As measured, Sr(OH)2 (Pnma) has a formation enthalpy of -228.7 kcal/mol, or -1.983 eV/atom (298 K). With PBEsol, we obtain for Sr(OH)2 (space group Pnma) a formation energy of -1.9 eV/atom. When GaN (P63mc) is measured, the band gap is 3.36 eV (300 K, direct). Calculations on GaN with HSE06+D3 yield a computed band gap of 3.4 eV. As measured, Bi4Ge3O12 (I-43d) has a = 10.524 Å (diffraction). Calculations on BGO (Bi4Ge3O12) with AM05 yield a lattice constant a of 10.568 Å. In the lab, AgAuTe4 (P2/c) shows a bulk modulus of 41.1 GPa (low-pressure monoclinic P2/c, single crystal, 300 K, high-pressure XRD). Calculations on AgAuTe4 (space group P2/c) with r2SCAN+rVV10, Reuss's bound, as under hydrostatic pressure yield a bulk modulus of 35 GPa. In the lab, BiVO4 (Pbcn) shows a volume of 13.44 Å³/atom (diffraction). With BEEF-vdW, we obtain for tetragonal scheelite BiVO4 a volume of 13 Å³/atom. Calculations on colquiriite LiCaAlF6 with optB86b-vdW yield a formation energy of -3.7 eV/atom. Measurements on Na2SO3 (P-3) find a formation enthalpy of -263.1 kcal/mol (298 K). With revTPSS, we obtain for Na2SO3 (space group P-3) a formation energy of -1.7 eV/atom. Experiment gives FeSb2S4 (Pnma) a = 11.385, b = 3.765, c = 14.147 Å (orthorhombic berthierite, Pnma setting, powder XRD, on the paper's own axes). Calculations on berthierite (FeSb2S4) (space group Pnma) with optB86b-vdW yield a lattice constant a of 11.179 Å, a lattice constant b of 3.626 Å and a lattice constant c of 13.565 Å. When YAlO3 (Pnma) is measured, a = 3.68 Å (perovskite, pseudocubic one-formula cell, on the paper's own axes). Calculations on YAlO3 (space group Pnma) with PBE+D3 yield a lattice constant a of 5.342 Å, a lattice constant b of 7.391 Å and a lattice constant c of 5.181 Å. Calculations on CuSiO3·H2O (space group R-3) with r2SCAN+U yield a bulk modulus of 99 GPa. In the lab, ZrC (Fm-3m) shows a formation enthalpy of -45 kcal/mol (NaCl type). Calculations on rock-salt ZrC with SCAN yield a formation energy of -1.0 eV/atom. In experiments on LiCoO2 (R-3m), the bulk modulus is 149 GPa (powder, high-pressure X-ray diffraction). Calculations on O3-LiCoO2 with r2SCANh, Reuss's bound, as under hydrostatic pressure yield a bulk modulus of 163 GPa. With r2SCAN+D3, we obtain for paraelectric SbSI (space group Pnma) an elastic constant C33 of 31.9 GPa, an elastic constant C44 of 20.8 GPa and an elastic constant C66 of 8.1 GPa. Experimentally, Sr2YTaO6 (P21/c) has an optical gap of 4.7 eV (at room temperature, from the onset of optical absorption). With HSE06, we obtain for double perovskite Sr2YTaO6 a computed least direct gap of 5.55 eV. As measured, SrO (Fm-3m) has a refractive index of 1.87 (rock-salt, at 589 nm). With r2SCAN, we obtain for rock-salt SrO (space group Fm-3m) (remark: of the electrons alone, at long wavelengths) a refractive index of 1.88 and a birefringence of 0.000. In the lab, ZnGeN2 (Pna21) shows a = 6.45, b = 5.462, c = 5.193 Å (ordered orthorhombic, wurtzite-derived, powder X-ray diffraction, on the paper's own axes). With r2SCANh, we obtain for orthorhombic ZnGeN2 a lattice constant a of 5.435 Å, a lattice constant b of 6.415 Å and a lattice constant c of 5.173 Å. With HSE06, we obtain for MnPt (space group P4/mmm) (remark: in its own antiferromagnetic order) a net magnetic moment of 0.0 μB/atom. With r2SCANh, we obtain for Tl2Cu2SnS4 (space group Ibam) (on the r2SCAN structure) a computed least direct gap of 1.46 eV. As measured, MnI2 (P-3m1) has a band gap of 4.4 eV (film, 1 layer, scanning tunnelling microscopy and spectroscopy). With B3LYP, we obtain for MnI2 (space group P-3m1) (on the r2SCAN+U+rVV10 structure) (remark: it relaxed far from the starting structure) a computed band gap of 3.3 eV. With r2SCAN0, we obtain for seligmannite PbCuAsS3 an electronic permittivity of 6.88. With PBEsol+U, we obtain for CdCl2-type FeCl2 (remark: on the crystal relaxed again in that, with a U of 3.5 eV on Fe; relaxed again into space group R-3m) an electronic permittivity of 3.41. With rev-vdW-DF2, we obtain for LiSn2As2 (space group R-3m) a lattice constant a of 4.022 Å and a lattice constant c of 25.344 Å. When AgGaO2 (R-3m) is measured, the bulk modulus is 172 GPa (delafossite, powder, high-pressure X-ray diffraction). Calculations on alpha-AgGaO2 (space group R-3m) with r2SCAN, Reuss's bound at 300 K yield a bulk modulus of 150 GPa. In the lab, GaSb (F-43m) shows a zone-centre TO phonon of 224 cm⁻¹ (Raman). Calculations on GaSb with HSE06 yield a TO phonon at Γ of 226 cm⁻¹. In the lab, PrRu4P12 (Im-3) shows a bulk modulus of 207 GPa (filled skutterudite). Calculations on filled skutterudite PrRu4P12 with vdW-DF-cx yield a bulk modulus of 174 GPa. With LAK, we obtain for Tl3CuNb2Se12 (space group P21/c) a formation energy of -0.5 eV/atom. When TeCl4 (C2/c) is measured, the volume is 30.23 Å³/atom (diffraction). Calculations on TeCl4 (space group C2/c) with revPBE (remark: it relaxed far from the starting structure) yield a volume of 55 Å³/atom. Measurements on RuAs2 (Pnnm) find a band gap of 0.8 eV (powder, 300 K, optical reflectance). Calculations on löllingite-type RuAs2 (on the r2SCAN structure) with CAM-B3LYP yield a computed band gap of 3.3 eV. Experimentally, CaI2 (P-3m1) has a band gap of 6.0 eV. With HSE06+D3, we obtain for CaI2 (space group P-3m1) a computed band gap of 4.4 eV. Calculations on ZrTe3O8 (space group Ia-3) with r2SCAN yield an electronic permittivity of 4.35. Experimentally, Cu2CdGeS4 (Pmn21) has a volume of 19.85 Å³/atom (diffraction). Calculations on wurtzite-stannite Cu2CdGeS4 (space group Pmn21) with rev-vdW-DF2 yield a volume of 20 Å³/atom. Measurements on BiOI (P4/nmm) find a volume of 24.34 Å³/atom (295 K, diffraction). Calculations on matlockite-type BiOI with HSEsol yield a volume of 24 Å³/atom.